[PBEsol] Pb2TiSnO6 (space group No. 99): hole effective mass mh* harmonically averaged over directions = 0.652 m_e
[vdW-DF] TaRhPtZn (space group I-4m2): density of states within about 0.2 eV of the Fermi energy = 0.447 states/eV per atom, ⟨vF⟩ = 2.730 10⁵ m/s
[rev-vdW-DF2] 4H-SnS2, at 6 GPa: lowest zone-centre optic mode frequency (negative when imaginary) = 49.45 cm-1, isotropic average of the lattice thermal conductivity tensor at 300 K = 11.88 W/(m K), κL perpendicular to c at 300 K = 15.08 W/(m K), κph ∥ c at 300 K = 5.502 W/(m K), isotopically pure lattice thermal conductivity κ_pure at 300 K, averaged over x, y and z = 12.36 W/(m K); vs experimental value: SnS2 (P-3m1): thermal conductivity = 3.45 W/(m K) (nanostructure, 16 nm, in the basal plane, 295 K, microfabricated thermoelectric measurement platform)
[HSE06] Ta4Mo (space group No. 166): V/N = 17 Å³ per atom
[PBEsol+D3(BJ)] zinc-blende GaN, -3% biaxial strain in the (110) plane, other dimensions held: E_strain = 36.05 meV/atom, average in-plane stress (tensile positive) = -16.89 GPa
[r2SCAN+D3(BJ)-ATM] Hf4VS6Se4 (space group P3m1): density of states within about 0.4 eV of the Fermi energy = 0.185 states/eV per atom, spin polarization P close to the Fermi level = 65.89 %, maximum spin magnetic moment on a single atom = 1.398 Bohr magnetons
[PBEsol] ordered InP0.8Sb0.2 (space group No. 8): lowest zone-centre optic mode frequency (negative when imaginary) = 39.79 cm-1
[PBEsol] Cu2MgGeSe4 (space group No. 121) (remark: without LO-TO splitting): highest-frequency Γ mode without LO–TO splitting = 285 cm-1
[optB88-vdW] Pb3Se2Te (space group No. 44), on the lattice of Hg3Se2Te: computed Eg^dir = 0.804 eV
[LDA] Nb2RuZn (space group P4/mmm): V/N = 15 Å³ per atom
[PET-OMat-S (machine-learned potential)] ZrIr2Pd (space group No. 123): V/N = 16 Å³ per atom
[revTPSS] L10 CoPt (space group P4/mmm), +2% uniaxial strain along [001]: V/N = 13 Å³ per atom; vs experimental value: unstrained CoPt (P4/mmm): volume = 13.34 Å³/atom (diffraction)